Formula; Symmetry; System; expt.; Functional; Remark; Result
Rb2HfF6; P-3m1; -; volume = 17.43 Å³/atom (diffraction); r2SCAN meta-GGA; -; volume per atom 17 Å3/atom
LaRhPb(101̄0) surface; P6̄2m; -; -; DFT (PBE); -; E_surf 0.9 J/m^2
tungsten aluminium boride MAB phase(111) surface; -; -; -; r²SCAN+rVV10; -; E_vac − EF 4.5 eV
strontium hexafluorogermanate; R3̄m; -; -; r2SCAN meta-GGA; -; calculated Eg^dir 6.84 eV
ScTcSi(101) surface; Pnma; -; -; PET-MAD; -; non-dissociative N₂ adsorption energy for structures optimised and evaluated with a machine-learning interatomic potential -2.20 eV
Cu₃TaTe₂Se₂; Cmm2; -; -; HSE06+D3; -; "calculated Eg^dir 1.93 eV; calculated density 7.09 g/cm^3; formation energy ΔEcp relative to the most competing phases 186 meV per atom"
BaNi₁₂B₆(011̄2) surface; R3̄m; no spin; -; r2SCAN meta-GGA; -; E_vac − EF 4.3 eV
HgGa2S4; I-4; -; volume = 22.21 Å³/atom (diffraction); HSE06+D3; -; volume per atom 22 Å3/atom
Pb₃ZnTi₃Ge₂O₁₄; P321; -; -; r2SCAN meta-GGA; -; volume per atom 14 Å3/atom
Si:Al ([Al] = 1×10¹³ cm⁻³, strain ε = +0.6%); -; -; -; VASP (r²SCAN); -; "Eb 37.5 meV; rms radius r_rms 2.80 nm"
FER-SiO₂ at T = 261 K, p = 6 bar; -; -; -; PBE-D3(BJ); -; energy relative to quartz 10.3 kJ/mol per T
Na8O3(O2); P4/mmm; -; -; r2SCAN meta-GGA; -; "calculated density 2.36 g/cm^3; cohesive energy per atom 2.99 eV per atom"
tetragonal SrTiO3; I4/mcm; -; band gap = 3.26 eV (perovskite, single crystal, 3 K, optical absorption); evGW0; -; calculated Eg 4.0 eV
Lu3Ni7B2; P63/mmc; (0001) surface; -; the study of a molecule's splitting in DFT (r²SCAN, on a path from the gas that only a learned potential relaxed); on (0001); r²SCAN barrier height Eb for dissociative chemisorption of gaseous H₂ 0.00 eV
Na₄V₂O₇; C2; -; -; HSE06 hybrid DFT; -; calculated Eg^dir 5.24 eV
TlGaF₆; R3̄; -; -; r²SCAN+rVV10; -; "maximum eigenvalue of the hole effective-mass tensor 4.70 mₑ; splitting between the top two valence bands at the VBM 0.10 eV; smallest vertical gap to the next band up among states near the conduction band edge 5.00 eV; minimum energy spacing between the highest and second-highest valence bands near the band edge 0.04 eV"
La₃Tl₅; Cmcm; -; -; DFT (PBE); -; formation energy from the elements -0.4 eV per atom
NaNb₂O₄; Pmm2; -; -; r2SCAN meta-GGA; -; "highest magnetic moment on any atom 0.11 μ_B; μ0M 0.04 T; magnitude of the spin polarisation P at the Fermi energy 33 %; energy of the lowest non-ferromagnetic order relative to the ferromagnetic state 1 meV per magnetic atom"
W₄TcP₅; P6̄m2; -; -; r2SCAN meta-GGA; -; "calculated density 11.44 g/cm^3; formation energy ΔEcp relative to the most competing phases 21 meV per atom; cohesive energy per atom 5.96 eV per atom; density of states at the Fermi level 0.40 per eV per atom"
SrPd; Pm-3m; -; -; r²SCAN+rVV10; -; "calculated density 6.48 g/cm^3; cohesive energy per atom 3.71 eV per atom; density of states at the Fermi level 0.313 per eV per atom"
BaLa₂Al₂Si₂; Imm2; -; -; r2SCAN meta-GGA; -; volume per atom 27 Å3/atom
CuNb₂PS₂; P6̄m2; -; -; r2SCAN meta-GGA; -; calculated Eg 0.0 eV
LaPd2Ge; Pnma; -; -; r²SCAN+rVV10; -; formation energy from the elements -0.9 eV per atom
thorium oxide selenide; P4/nmm; -; density = 9.61 g/cm³ (PbFCl type, directly measured density); r2SCAN meta-GGA; -; "calculated density 9.42 g/cm^3; formation energy ΔEcp relative to the most competing phases -98 meV per atom; cohesive energy per atom 6.99 eV per atom"
crystal of CuGaSe₂ grown at anion share 1, copper share 1 and a temperature of 950 °C, with zinc doping of 10^15 per cm³; -; -; -; VASP (PBEsol with hybrid band edges); -; "acceptor level above the valence band maximum 0.0408 eV; decimal logarithm of the compensation charge density in cm⁻³ 20.54; μ − μ_sat -1.71 eV"
α-zirconium nitride iodide; -; -; -; HSE06 hybrid DFT; -; calculated Eg 2.1 eV
PrHoAl₄; F4̄3m; -; -; r2SCAN meta-GGA; -; "calculated density 5.50 g/cm^3; formation energy ΔEcp relative to the most competing phases 17 meV per atom; density of states at the Fermi level 0.84 per eV per atom"
NaCa₄HO₄; I4/m; -; -; r²SCAN+rVV10; -; "calculated density 3.00 g/cm^3; cohesive energy per atom 5.00 eV per atom"
α-trizinc diphosphide; -; -; band gap = 1.5 eV (tetragonal, direct); HSE06 hybrid DFT; -; calculated Eg^dir 1.22 eV
HfCuGe₂(112) surface; P4/nmm; -; -; r2SCAN meta-GGA; -; r2SCAN-calculated energy of nondissociative adsorption of NH₃ -1.40 eV
sample of GaAs with 10^20.7 Zn and 10^18.7 Te dopant atoms per cubic centimeter that was grown at 1000 °C (anion share 0.7, hydrogen pressure 10^−1.5 bar) before annealing at 425 °C; -; -; -; HSE (33% exact exchange) defect energies in mass action; -; "decimal logarithm of the hole number density per cubic centimetre 20.52; decimal logarithm of the compensation charge density in cm⁻³ 19.86; log₁₀ solid solubility (cm⁻³) 20.36; μ − μ_sat 0.140 eV"
K₂Li₆Pd; R3̄m; -; -; r2SCAN meta-GGA; -; volume per atom 29 Å3/atom